First-principles data

| Crystal | Space group | Case | lab value | Theory | Mean atomic volume [Å3/atom] |
|---|---|---|---|---|---|
| V2C | Fd-3m, #227 | - | V2C (Pbcn): volume 10.99 Å³/atom (diffraction) | PBEsol | 10.7 |
| NbTaO5 | P2_1/m, #11 | +3.6% equibiaxial strain in (001) | - | PBEsol | 14.5 |
| In2Ga2Sr | Imm2, #44 | -2.4% equibiaxial strain in (010) | - | SevenNet-l3i5 (machine-learned potential) | 25.5 |
| rock-salt GeC | Fm-3m | +3% biaxial strain in the (001) plane | - | PBEsol | 10.6 |